[r2SCAN meta-GGA] LaY2B6 (R-3m, No. 166), (10-14)-oriented surface: surface energy σ = 1.57 J/m^2
[r2SCAN meta-GGA] Ta2NiRhB2 (Pmn21, No. 31): formation enthalpy = -0.64 eV atom⁻¹
[r2SCAN+rVV10] Y3AsSe3 (Pm-3m, No. 221): magnetic moment per atom = 0.00 μB/atom
[r2SCAN meta-GGA] PbBe4TiO7 (P63mc, No. 186): G-modulus = 129 GPa, tensile modulus = 321 GPa
[optB86b-vdW] Hf3Bi2 (I4/mmm): calculated energy gap = 0.00 eV
[r2SCAN meta-GGA] Ir2AgP2Cl (P4/nmm, No. 129): cell volume per atom = 19.9 Å3/atom
[r2SCAN meta-GGA] Fe6Rh7Ga (R-3): bulk modulus B0 = 214 GPa
[r2SCAN meta-GGA] BaCaNI (R3m, No. 160), (11-20)-oriented surface: surface energy σ = 0.28 J/m^2
[HSE06 hybrid DFT] chalcopyrite magnesium silicon arsenide (I-42d, No. 122): calculated smallest direct band-gap energy Eg,dir = 1.80 eV; vs experiment: band gap = 1.83 eV
[r2SCAN meta-GGA] ZrFeCo (Imma): maximum local moment m_max = 2.56 Bohr magnetons, saturation magnetization = 0.75 T, magnitude of the spin polarization at the Fermi level = 14 %, energy of the lowest non-ferromagnetic order relative to the ferromagnetic state = 35 meV per magnetic atom
[r2SCAN meta-GGA] Y2AlIrW2O12 (P21, No. 4): bulk modulus B0 = 187 GPa
[the study of a defect in HSE06 (with r2SCAN+rVV10's lattice and size correction)] GaAl6Sb7 (P63, No. 173), hydrogen interstitial: EC − ED (HSE06) = 0.96 eV, HSE06 defect acceptor level above the VBM = 0.53 eV, HSE06 depth of the defect's deepest level from the nearer band edge = 0.53 eV, E_f(H_i⁺, EF = E_VBM) from HSE06 referenced to H2(g) = 1.51 eV
[DFT (PBEsol)] Hf3InB5 (P-6m2, No. 187): formation enthalpy = -0.92 eV atom⁻¹
[r2SCAN meta-GGA] CaMg2F6 (C2/m), (10-1) surface: surface energy σ = 0.58 J/m^2
[a search for surface states (r2SCAN+rVV10)] cubic aluminium antimonide: calculated total in-gap energy width of surface states = 0.55 eV, calculated extent of occupied surface states into the band gap = 0.00 eV, calculated energy depth to which empty surface states extend into the bandgap = 0.55 eV
[r2SCAN meta-GGA] Os2TaIn (Fm-3m), (110) surface: work function φ = 4.59 eV
[the study of doping limits (r2SCAN, against HSE06's band edges)] K15In7Ir8O30 (C2/m, No. 12): p-type doping limit above the VBM = -0.70 eV, n-type doping limit below the conduction band minimum = 2.13 eV
[r2SCAN meta-GGA] Sr5CdP2F (I4/mcm, No. 140): calculated density = 3.92 g cm⁻³, energy relative to the most stable decomposition products = 11 meV per atom, cohesive energy per atom = 3.45 eV atom⁻¹
[r2SCAN meta-GGA] LaAcO3 (P3m1): bulk modulus B0 = 112 GPa
[r2SCAN meta-GGA] Re2Se3S (P-1, No. 2): cell volume per atom = 21.6 Å3/atom
[HSE06 hybrid DFT] Ba6MgPd2W3O18 (I4/mmm, No. 139): calculated energy gap = 1.90 eV
[r2SCAN+U] MnAs2O4 (P42/mbc, No. 135): maximum local moment m_max = 4.17 Bohr magnetons, saturation magnetization = 0.00 T, energy of the lowest non-ferromagnetic order relative to the ferromagnetic state = -52 meV per magnetic atom
[r2SCAN meta-GGA] Sc2Ta3Hg2C4 (P-3m1, No. 164), (0001)-oriented surface: Ead of H using r²SCAN = 0.26 eV, OH adsorption energy (r2SCAN) = 0.05 eV, difference in adsorption energy (H minus OH) at the r2SCAN level = 0.21 eV
[r2SCAN meta-GGA] Li8Ag31AuF40 (P1, No. 1): cell volume per atom = 12.8 Å3/atom